First-principles data

formula	symmetry	method	volume [Å³/atom]	expt.
KGeTaO5	C2/c	DFT-HSE06	13.8	KGeTaO5 (Pna21): volume 15.31 Å³/atom (diffraction)
LiCaAs	Pnma	r2SCAN+rVV10	20.2	-